Calculated properties

With DFT-PBEsol, we obtain for cubic Sc2CdO4 (space group #227) (remark: doubtful) a direction-averaged hole mass m_h (harmonic mean) of 0.867 m0. Calculations on HfTiI8 (space group P2) (+1% uniaxial strain along [100]) with DFT-PBE yield a direction-averaged hole mass m_h (harmonic mean) of 0.668 m0. With PBE+D4, we obtain for orthorhombic ordered Na0.5Li0.5C (space group #44) ((010)-plane biaxial strain: +3%) a direction-averaged hole mass m_h (harmonic mean) of 1.724 m0, an elastic strain energy of 3.907 meV atom⁻¹ and a half-trace of the in-plane stress tensor (compression negative) of 1.254 GPa. Calculations on NaCl-type potassium iodide (at p = 3 GPa) with DFT-PBEsol yield a direction-averaged hole mass m_h (harmonic mean) of 0.772 m0. Calculations on rhombohedral Al3In2P3As2 (space group #160) ((0001)-plane biaxial strain: +1.6%) with RPBE yield a direction-averaged hole mass m_h (harmonic mean) of 0.219 m0, an elastic strain energy of 5.418 meV atom⁻¹ and a half-trace of the in-plane stress tensor (compression negative) of 2.132 GPa. With DFT-PBE, we obtain for hexagonal ZnCa5O6 (space group #187) (+3% (0001) biaxial strain, out-of-plane dimension fixed) a direction-averaged hole mass m_h (harmonic mean) of 3.660 m0, an elastic strain energy of 14.65 meV atom⁻¹ and a half-trace of the in-plane stress tensor (compression negative) of 4.753 GPa. With DFT-PBEsol, we obtain for Cu6NBr3 (space group Fm-3m) (remark: doubtful: the gap is so narrow that the bands may be inverted) a direction-averaged hole mass m_h (harmonic mean) of 0.595 m0. With DFT-r2SCAN, we obtain for monoclinic ZnCdMg6O8 (space group #12) a direction-averaged hole mass m_h (harmonic mean) of 1.100 m0. With DFT-r2SCAN, we obtain for α-quartz silica ((0001)-plane biaxial strain: +2.4%) (remark: doubtful) a direction-averaged hole mass m_h (harmonic mean) of 3.324 m0. Calculations on Hf3TiO8 (space group P-4m2) with DFT-r2SCAN (remark: doubtful) yield a direction-averaged hole mass m_h (harmonic mean) of 1.232 m0. Calculations on Rb2HgF4 (space group I4/mmm) (at 1 GPa) with DFT-PBEsol yield a direction-averaged hole mass m_h (harmonic mean) of 0.808 m0. With DFT-PBE, we obtain for monoclinic Mg2GeSiN4 (space group #7) (uniaxial [100] strain of +1.6%) a direction-averaged hole mass m_h (harmonic mean) of 1.548 m0. Calculations on MnTe (space group Cmc21) (-0.75% uniaxial strain along [010]) with vdW-DF2 yield a direction-averaged hole mass m_h (harmonic mean) of 0.756 m0 and a maximum spin magnetic moment on a single atom of 4.202 μB. As measured, MnTe (hexagonal, P63/mmc) has a hole mass of 0.47 m_e (5e+19 carriers per cm³, 77 to 240 K, p-type, from thermopower). As measured, unstrained MnTe (P63/mmc) has an ordered moment of 4.62 μB (single crystal, for Mn, 2 K, single-crystal neutron diffraction). Calculations on tetragonal Lu2CH2 (space group #119) with DFT-PBEsol yield a direction-averaged hole mass m_h (harmonic mean) of 0.469 m0. With r2SCAN+rVV10, we obtain for orthorhombic TiSiO4 (titanium orthosilicate) (space group #65) a direction-averaged hole mass m_h (harmonic mean) of 1.772 m0. Calculations on InCrO3 (space group R3c) with vdW-DF2 yield a direction-averaged hole mass m_h (harmonic mean) of 3.018 m0 and a maximum spin magnetic moment on a single atom of 2.808 μB. In the lab, InCrO3 (Pnma) shows an ordered moment of 2.5 μB (for Cr, at 1.5 K, by neutron diffraction, on a polycrystal).